| Formula | Space group | Case | Theory | Remark | Result | measured |
|---|---|---|---|---|---|---|
| MgMoN2 | P63/mmc | +3% biaxial strain in the (0001) plane, other dimensions held | optB88-vdW | - | hole effective mass (harmonic mean over directions) 0.421 m₀ | - |
| LaFe2BiO6 | R-3 | - | GGA-PBEsol | not the ground state | formation energy from the elements -1.69 eV atom⁻¹ | - |
| SrTaO2 | C2/m | - | r²SCAN+rVV10 | - | density of states N(E) averaged over approximately EF ± 0.2 eV 0.511 states/eV per atom; average electron speed at the Fermi level 3.995 10⁵ m/s | - |
| HfZr2Rh3 | Immm | - | GGA-PBEsol | - | density of states N(E) averaged over approximately EF ± 0.2 eV 0.477 states/eV per atom | - |
| ScTaN2O | P4mm | - | GGA-PBEsol | - | formation energy from the elements -1.87 eV atom⁻¹ | - |
| Cd4SSe2Te | P-4m2 | - | PBE0-1/3 | - | calculated Eg^dir 2.598 eV | - |
| C10H8As3O6Nb | C2 | - | r²SCAN+D3(BJ) | - | calculated Eg^dir 1.822 eV | - |
| RbBrF2 | R-3m | - | HSE | - | calculated bandgap 4.46 eV | - |
| ordered Ba0.5Sr0.5AgO4 | P1 | on the lattice of BaSrCu2O8 | MN15 | - | calculated Eg^dir 4.348 eV | - |
| WTi2S6 | P-31m | - | HSE | - | maximum local spin moment 1.378 μB | - |
| CsK2Cu3C6 | C2/m | - | MACE-MPA-0 (machine-learned potential) | without LO-TO splitting | highest phonon wavenumber at q = 0 (without LO–TO splitting) 1896 cm-1 | - |
| La4Zn3 | R-3 | - | r²SCAN | - | cell volume per atom 27.3 Å3/atom | - |
| Mg2Y3In | Cmmm | - | GGA-PBEsol | - | formation energy from the elements -0.28 eV atom⁻¹ | - |
| C8H12N4 | P-1 | +2.4% uniaxial strain along [001] | r²SCAN+D3(BJ) | - | cell volume per atom 9.4 Å3/atom | unstrained C8H12N4 (P-1): volume 9.86 Å³/atom (183 K, diffraction) |
| TiPtNiHg | I-4m2 | - | HSE | - | density of states N(E) averaged over approximately EF ± 0.2 eV 0.392 states/eV per atom; average electron speed at the Fermi level 1.849 10⁵ m/s | - |
| ε-triiron nitride | - | - | MS1 | - | density of states N(E) averaged over approximately EF ± 0.2 eV 0.611 states/eV per atom; spin polarization ratio near the Fermi energy -45.96 %; maximum local spin moment 2.226 μB | ordered moment 2 μB (powder, for Fe, SQUID magnetometry) |
| Li8SnPbO8 | Amm2 | on the lattice of Li8SnGeO8 | DD-RSH-CAM | - | calculated Eg^dir 5.395 eV | - |
| KPrS2 | R-3m | -0.8% biaxial strain in the (0001) plane | GGA-PBEsol | - | calculated bandgap 0.00 eV | - |
| Ta2Nb2CN3 | Cm | -1% uniaxial strain along [100] | r²SCAN | - | calculated bandgap 0.00 eV | - |
| PbRuO3 | Pnma | at 6 GPa | PBEsol+DMFT | - | largest lasting magnetic moment of any d shell in the paramagnetic regime 0.772 μB; largest instantaneous d-electron local moment 1.664 μB; quasiparticle mass enhancement 1.798 | - |
| Cd2Pb2SnSe5 | I4/mmm | at 4 GPa | r²SCAN | - | density of states N(E) averaged over approximately EF ± 0.2 eV 0.080 states/eV per atom | - |
| CH6BF4N3 | R3m | - | HISS | - | calculated Eg^dir 8.316 eV | optical gap 6.42 eV (UV transmission cut-off edge) |
| MnFe3Al2 | Cmmm | at 8 GPa | GGA-PBEsol | - | distance from manganese to the furthest atom in its first coordination sphere 2.415 angstrom; relative change in volume ΔV/V0 -3.484 % | - |
| manganese diboride (MnB2) | P6/mmm | on the lattice of NbB2 | r²SCAN | - | average nearest-neighbor distance 2.008 angstrom; average distance from the Mn site to its 12 nearest neighbors 2.442 angstrom | - |